monoclinic Ni3Sb2Sn2 [No. 12], +1.5% uniaxial deformation along [001] by MACE-MPA-0 (machine-learned potential) → strain energy per atom 1.060 meV per atom, uniaxial stress σ (positive in tension) 1.206 GPa
cubic Co7Si6Ti4 [No. 229], lattice parameters set to Ti4Co7Ge6 values by DFT-PBEsol → DOS near EF (about ±0.4 eV) 0.504 states/eV per atom
SiO2 [Fd-3m], +2.4% uniaxial strain along [001] by DFT (r2SCAN) → calculated lowest direct band-gap energy E_dir 5.998 eV; vs experiment: unstrained SiO2 (P42/mnm): optical gap 8.75 eV (single crystal, 290 K, optical absorption threshold)
hexagonal Co3Cu5Ru2 [No. 187], (10-10) biaxial strain, ε = -1% by DFT-PBE → c lattice constant 20.50 angstrom, density 9.624 g cm⁻³, average nearest-neighbor distance 2.531 angstrom, minimum first-shell coordination distance d_min of Cu 2.536 angstrom, largest Cu–ligand distance in the first coordination shell 2.615 angstrom, out-of-plane strain ε⊥ for the (10-10) orientation 0.843 %
rhombohedral NSr2 [No. 166], +0.8% uniaxial deformation along [0001] by WC → DOS near EF (about ±0.2 eV) 0.286 states/eV per atom, avg. Fermi velocity vF 5.200 10⁵ m/s, strain energy per atom 0.293 meV per atom, uniaxial stress σ (positive in tension) 0.458 GPa
tetragonal Mg2N4SiSn [No. 82], +1.6% uniaxial deformation along [001] by DFT-PBE → strain averaged over the two transverse directions -0.612 %
cubic In4PSb3 [No. 215] by DFT-PBE → V/N 33.7 Å^3/atom
rock-salt ClRb [No. 225] by SevenNet-0 (machine-learned potential) → G_VRH 7.19 GPa, polycrystalline Young's modulus (Hill) 18.08 GPa, second-order elastic constant C11 26.83 GPa, second-order elastic constant C12 5.24 GPa, second-order elastic constant C44 5.45 GPa, Poisson's ratio (Hill) 0.258; vs experiment: shear modulus 7.75 GPa (rock salt, 298 K, Hill average of single-crystal elastic constants, ultrasonic pulse), Young's modulus 19 GPa (polycrystal, 298 K), C11 36.1 GPa (cubic, 298 K), C12 6.2 GPa (single crystal, 300 K), C44 4.65 GPa (NaCl structure, single crystal, 298 K, adiabatic, ultrasonic), Poisson's ratio 0.297 (rock salt, 295 K, Hill average from single-crystal stiffnesses, ultrasonic pulse)
rhombohedral F12K2Ni3Sn [No. 166] by PBE+U → a-axis length 7.298 angstrom, c lattice constant 19.06 angstrom
trigonal Ca2FN [No. 164] by r²SCAN+rVV10 → calculated lowest direct band-gap energy E_dir 1.821 eV
ZrTa2WC4 [Cmmm], +3% biaxial strain in the (010) plane, other dimensions held by WC → DOS near EF (about ±0.2 eV) 0.326 states/eV per atom, strain energy per atom 49.07 meV per atom, mean in-plane stress σ∥ (positive = tensile) 21.55 GPa
KAsO2 [R-3m] by DFT-PBEsol (remark: without LO-TO splitting) → ω_max(Γ) 439 cm^-1
hexagonal MgTe [No. 194] by DFT (r2SCAN) → calculated lowest direct band-gap energy E_dir 1.207 eV; vs experiment: MgTe (zincblende, F-43m): band gap 3.4 eV (direct, low temperature)
SnW2O8 [Cmmm] by PW91 → DOS near EF (about ±0.4 eV) 0.157 states/eV per atom
orthorhombic HfO9Pb3Sn2 [No. 65] by DFT (r2SCAN) (remark: doubtful: it includes the strain energy of another functional's geometry) → ΔHf -2.04 eV/atom
Ca3FeN3 [P63/m] by SCAN → largest local spin magnetic moment μ_spin 2.058 μ_B